Crystal; Space group; System; Functional; Remark; Result; measured
K2Ca3Co8Ge8; I4/mmm; -; r2SCAN+rVV10; -; energy of formation -0.29 eV per atom; -
KXe34Cl; P-6m2; (0001) surface plane; r2SCAN+rVV10; -; surface energy 0.11 J/m²; -
Lu3Y3MoSb2; P-62m; -; r²SCAN; -; "density 7.76 g/cm³; energy above competing phases -21 meV/atom; cohesive energy 4.67 eV/atom; states at Fermi level 0.37 per eV per atom"; -
orthorhombic ZnGeN2; Pna2_1; -; G0W0@r2SCAN (with r2SCAN's spin-orbit coupling added); -; "calculated least direct gap by G0W0 with spin-orbit coupling 3.40 eV; calculated excess of the least direct gap over the band gap by G0W0 with spin-orbit coupling 0.00 eV"; -
Al2Hf2O7; Fd-3m; -; r²SCAN; -; energy of formation -3.38 eV per atom; -
τ-boride Co21Al2B6; -; -; RPBE; on (111); "double layer's capacitance in RPBE 17.7 μF/cm²; potential of zero charge in RPBE 0.09 V"; -
ilmenite-type MgSnO3; R-3; -; r²SCAN; -; "density 5.62 g/cm³; energy above competing phases 9 meV/atom; cohesive energy 5.01 eV/atom"; -
InVF3; Pm-3m; -; r2SCAN+rVV10; -; "density 5.15 g/cm³; energy above competing phases 106 meV/atom; cohesive energy 4.57 eV/atom"; -
AsO2; P2_1; -; r2SCAN+rVV10; -; "shear modulus 19 GPa; Young's modulus 47 GPa"; -
Ga4Ti7O16; R-3m; (0001) surface plane; r²SCAN; -; surface energy 0.36 J/m²; -
Sr2BiO4; Pbam; (130) surface plane; r2SCAN+rVV10; -; work function 4.56 eV; -
Cs4La7Th5Ge10Se14; P1; metal: Cs, role: anode; r²SCAN; -; "mean voltage with Cs down to 0.05 V 0.44 V; capacity for Cs down to 0.05 V 137 mAh/g; change of volume with Cs down to 0.05 V 108 %"; -
Ag3Au6Zn; P2_1/m; -; r²SCAN; -; volume 17.1 Å³ per atom; -
Mn2Al3Si2; Cm; -; r²SCAN; -; "largest atomic moment 0.94 μB; magnetisation 0.00 T; size of the spin polarisation at Fermi level 0.00 %; lead of parallel spins over the best other order -9 meV per magnetic atom"; -
Mg6Se5S; C2/m; -; HSE06; -; volume 19.9 Å³ per atom; -
La7MgMn4Fe3O24; R3; -; HSE06; -; "largest atomic moment 3.90 μB; magnetisation 0.00 T"; -
Na16Li4H2(CH3)(CN2)8(NH2); P1; -; r2SCAN+rVV10; -; energy of formation -0.53 eV per atom; -
Li2GaAlO4; R-3m; -; a calculation of effective masses (r2SCAN on HSE06's structure, without spin-orbit coupling); -; "distance from the electrons' edge to the other spin's 0.00 eV; electrons' distance to the next band at their edge 2.01 eV; holes' least distance to the next band, among the states near their edge 0.00 eV; hole mass in the lightest direction 2.29 mₑ; hole mass in the heaviest direction 2.41 mₑ; distance from the holes' edge to the other spin's 0.00 eV"; -
V2B5; R-3m; -; r²SCAN; -; volume 7.8 Å³ per atom; -
SrGa2Te4; P4/nbm; -; r2SCAN+rVV10; -; volume 32.6 Å³ per atom; SrGa2Te4 (Cccm): volume = 32.54 Å³/atom (diffraction)
LiLa2CoO6; R-3; -; r2SCAN+U; -; net moment 0.00 μB per atom; -
Ba4Fe4(PO4)(SO4)7; P1; -; r2SCAN+U; the magnetic order is undecided; "largest atomic moment 3.97 μB; magnetisation 0.02 T; lead of parallel spins over the best other order -1 meV per magnetic atom"; -
As4S3; R3m; P atom occupying a S lattice site (P_S); the study of a defect (r2SCAN+rVV10, against HSE06's band edges); -; defect's formation energy in mid-gap, under the growth that favours it 1.23 eV; -
Mg2Zn5AlOF15; Pmm2; -; r²SCAN; -; bulk modulus 117 GPa; -
Ge2SiN4; P2_1/m; -; r²SCAN; -; "density 4.67 g/cm³; energy above competing phases 8 meV/atom; cohesive energy 5.04 eV/atom"; -
Pt4Sc3InO14; R-3m; -; r²SCAN; -; energy of formation -1.93 eV per atom; -
CrTi2VN4; I-4m2; -; r²SCAN; -; net moment 0.00 μB per atom; -
VO2F·H2O; Pc; -; r2SCAN+rVV10; -; "density 3.02 g/cm³; energy above competing phases -11 meV/atom; cohesive energy 4.72 eV/atom"; -
K3TlTiO2F4; Cm; -; G0W0@r2SCAN (with r2SCAN's spin-orbit coupling added); -; "calculated least direct gap by G0W0 with spin-orbit coupling 5.26 eV; calculated excess of the least direct gap over the band gap by G0W0 with spin-orbit coupling 1.01 eV"; -
ternary skutterudite Rh2Ge3Se3; R-3; (10-11) surface; r²SCAN; -; surface energy 0.87 J/m²; -
Ac3Au3Sb4; I-43d; -; r²SCAN; -; energy of formation -1.07 eV per atom; -
Be2PN3; Imm2; -; r2SCAN+rVV10; -; volume 7.7 Å³ per atom; -